Calculated properties

Experiment gives Ba2Si5N8 (Pmn21) an optical gap of 3.98 eV (approximate). Ba₂Si₅N₈ [No. 31] was studied in HSE06, where its computed smallest direct band-gap energy Eg,dir equals 4.13 eV.

Within HSE06, Li₃Zn₂SbO₆ [No. 12] is found to have a computed smallest direct band-gap energy Eg,dir of 4.71 eV.

Within HSE06, MgSn₂O₅ [No. 63] is found to have a computed smallest direct band-gap energy Eg,dir of 3.82 eV.

Li2Ca3S4 [P63mc] was studied in HSE06, where its computed smallest direct band-gap energy Eg,dir equals 4.56 eV.

Within r2SCAN, NaVTeO5 [P21/c] is found to have a computed smallest direct band-gap energy Eg,dir of 3.46 eV.

TlLaTe₂ [No. 166] was studied in HSE06, where its computed smallest direct band-gap energy Eg,dir equals 2.19 eV.

Experiment gives GeSe0.5S0.5 (alloy, Pnma) a smallest direct gap of 1.38 eV (polarised absorption and photoreflectance). ordered GeSe₀.₅S₀.₅ [No. 26] was studied in HSE06, where its computed smallest direct band-gap energy Eg,dir equals 1.62 eV.

Experimentally, BaIBr (Pnma) has a band gap of 5.58 eV (measured exciton peak). Within HSE06, barium bromide iodide [No. 62] is found to have a computed smallest direct band-gap energy Eg,dir of 4.44 eV.

scheelite-type sodium technetate(VII) was studied in HSE06, where its computed smallest direct band-gap energy Eg,dir equals 4.21 eV.

Within HSE06, thallium(I) hexafluoroantimonate [No. 148] is found to have a computed smallest direct band-gap energy Eg,dir of 5.68 eV and a computed energy gap including spin-orbit interaction of 5.41 eV.

In the lab, SrCuSF (P4/nmm) shows a band gap of 3.1 eV. SrCuSF [No. 129] was studied in r2SCAN, where its computed smallest direct band-gap energy Eg,dir equals 2.04 eV.

When Cu2ZnSiTe4 (I-42m) is measured, the band gap is 1.47 eV (stannite, 300 K, direct). Within HSE06, stannite Cu₂ZnSiTe₄ [No. 121] is found to have a computed smallest direct band-gap energy Eg,dir of 1.16 eV.

Within HSE06, Li3TcO5 [P-1] is found to have a computed smallest direct band-gap energy Eg,dir of 3.08 eV.

BiCdO₂Br [No. 107] was studied in HSE06+D3, where its computed smallest direct band-gap energy Eg,dir equals 2.93 eV, its density equals 7.89 g/cm^3 and its formation energy with respect to competing phases equals 49 meV per atom.

Y₆Ag₄Hg₃O₁₄ [No. 176] was studied in HSE06, where its computed smallest direct band-gap energy Eg,dir equals 4.13 eV.

Within HSE06, Cs2KGaF6 [Fm-3m] is found to have a computed smallest direct band-gap energy Eg,dir of 8.67 eV.

NiTi2S4 [C2/m] was studied in HSE06, where its computed smallest direct band-gap energy Eg,dir equals 0.56 eV.

lead fluoride iodide [No. 129] was studied in HSE06, where its computed smallest direct band-gap energy Eg,dir equals 2.63 eV.

NaMgSbO4 [Pc] was studied in r2SCAN, where its computed smallest direct band-gap energy Eg,dir equals 3.43 eV.

Mg₂AlO₂(BO₃) [No. 55] was studied in HSE06, where its computed smallest direct band-gap energy Eg,dir equals 7.30 eV.

magnesium indium selenide [No. 166] was studied in HSE06+D3, where its computed smallest direct band-gap energy Eg,dir equals 1.39 eV, its density equals 5.19 g/cm^3 and its formation energy with respect to competing phases equals -7 meV per atom.

Ta₃O₄F₇ [No. 12] was studied in HSE06, where its computed smallest direct band-gap energy Eg,dir equals 6.09 eV.

Within HSE06, LaSeBr [No. 166] is found to have a computed smallest direct band-gap energy Eg,dir of 3.57 eV.

TlBiCl₆ [No. 12] was studied in HSE06, where its computed smallest direct band-gap energy Eg,dir equals 2.71 eV.

Within r2SCAN, Th₂N₂Se [No. 164] is found to have a computed smallest direct band-gap energy Eg,dir of 1.88 eV.

Within HSE06, HfGeS₄ [No. 10] is found to have a computed smallest direct band-gap energy Eg,dir of 1.47 eV.

Within r2SCAN, ZnS₂O₆F₂ [No. 148] is found to have a computed smallest direct band-gap energy Eg,dir of 6.71 eV.

Within HSE06, CuBeBr₃ [No. 21] is found to have a computed smallest direct band-gap energy Eg,dir of 3.97 eV.

Within HSE06, PbBeF₆ [No. 14] is found to have a computed smallest direct band-gap energy Eg,dir of 5.14 eV.

Within HSE06, Ra₂Ca₂Bi₂O [No. 44] is found to have a computed smallest direct band-gap energy Eg,dir of 0.84 eV.

YGa₃Br₆ [No. 146] was studied in HSE06, where its computed smallest direct band-gap energy Eg,dir equals 3.89 eV.

Within HSE06, KBa₃(N₃)Te₃ [No. 10] is found to have a computed smallest direct band-gap energy Eg,dir of 2.45 eV.